Simulation summary

Formula & Symmetry & Case & Theory & Remark & Calculated band gap [eV] & observed \\
\hline
ordered Hf$_{0.5}$Zr$_{0.5}$IrAs & P$\bar{4}$m2 & - & AM05 & doubtful: the gap is so narrow that the bands may be crossed or inverted & 0.14 & - \\
MgZn2O3 & I-4m2 & -0.75% biaxial strain in the (110) plane & HSE12s & - & 3.57 & MgZn2O3 (alloy, P63mc): band gap 3.99 eV (film, optical transmission) \\
Ba$_5$Bi$_2$OSe & P4/mmm & in the Ba$_5$Bi$_2$OTe lattice & AK13 & - & 1.63 & - \\
AlTe & C2/m & - & HSE & - & 0.00 & - \\
In$_4$AlGaP$_2$As$_4$ & Cm & +1.5% biaxial (001) strain at constant perpendicular cell length & PBE0 & doubtful: the k-mesh, or the interpolation on it, may be too coarse & 1.29 & - \\
PbZn$_3$Te$_4$ & R3m & in the HgZn$_3$Te$_4$ lattice & PBE0-1/3 & - & 2.29 & - \\
ordered Al$_{0.6}$In$_{0.4}$P$_{0.8}$Sb$_{0.2}$ & P1 & - & WC & - & 1.39 & - \\
Cs$_2$NiO$_2$ & I4/mmm & - & r²SCAN & - & 1.97 & - \\
Ag$_3$Pd & I4/mmm & in the Ag$_3$Cu lattice & LDA (VWN) & - & 0.00 & - \\
PtNiCuAl$_3$ & P3m1 & uniaxial strain ∥ [1$\bar{1}$00]: -1.2% & HSE & - & 0.00 & - \\
RhPSe & P2$_1$3 & at 10 GPa & DFT-LDA & - & 1.14 & - \\
LiBa$_4$AgC$_2$O$_{10}$ & I$\bar{4}$2m & - & r2SCAN0 & - & 4.28 & - \\
Ga$_2$AlBN$_4$ & P$\bar{4}$2m & biaxially strained by +1.5% in the (001) plane & MS2 & - & 2.80 & - \\
C$_2$BrNO & P$\bar{1}$ & at 3 GPa & r2SCAN+D3(BJ) & - & 2.68 & - \\
MnBeZn$_2$O$_4$ & I$\bar{4}$2m & in the MgBeZn$_2$O$_4$ lattice & GW (G0W0@r2SCAN) & - & 2.16 & - \\
YInCu$_2$Te$_4$ & P2/m & - & evGW0@r2SCAN & - & 0.28 & - \\
ordered Cs$_{0.25}$K$_{0.25}$Rb$_{0.5}$MgP & I4mm & biaxially strained by +2% in the (100) plane & GW (G0W0@r2SCAN) & - & 2.44 & - \\
KNa$_2$P & Pmmn & biaxially strained by -0.75% in the (001) plane & HSE & - & 0.86 & - \\
chalcopyrite MgSiP$_2$ & I$\bar{4}$2d & uniaxial strain ∥ [110]: +1% & GGA-PBEsol & - & 1.10 & unstrained MgSiP2 (chalcopyrite, I-42d): band gap 2.34 eV (UV-vis-NIR transmittance) \\
VIr$_2$Zn & P4/mmm & at 2 GPa & AM05 & - & 0.00 & - \\
YbOCl & R-3m & at 6 GPa & r2SCAN+D3(BJ) & doubtful: two programs disagree under rVV10 & 0.00 & - \\
In$_2$O$_3$ & Pnnm & - & GGA-PBEsol & - & 0.72 & In2O3 (Ia-3): band gap 2.8 eV (indirect) \\
In$_5$AlSb$_6$ & Pmm2 & - & HSE & - & 0.56 & - \\
ω-Nb & P6/mmm & - & HSE03 & - & 0.00 & Nb (phase not stated): band gap 0 eV (a metal, no gap) \\
CsCaTlF$_4$ & I4mm & - & HSE & - & 5.78 & - \\
FeAl$_3$ & P4$_2$/mnm & in the FeIn$_3$ lattice & BEEF-vdW & - & 0.47 & - \\
YGa$_3$Al$_2$N$_6$ & P$\bar{4}$m2 & in the ScGa$_3$Al$_2$N$_6$ lattice & HLE16 & - & 2.69 & - \\
SrPdSb & P$\bar{6}$m2 & uniaxial strain ∥ [1$\bar{1}$00]: +3% & GGA-PBEsol & - & 0.00 & - \\
Zr$_4$AgZn & P4/mmm & - & r²SCAN & - & 0.00 & - \\
Zr$_3$Pt$_2$RuZn$_3$ & P$\bar{6}$2m & - & HSE & - & 0.00 & - \\
TiPTe & Immm & - & HSE & - & 0.00 & - \\
RbKNaTiOF$_5$ & Imm2 & - & WC & - & 4.27 & - \\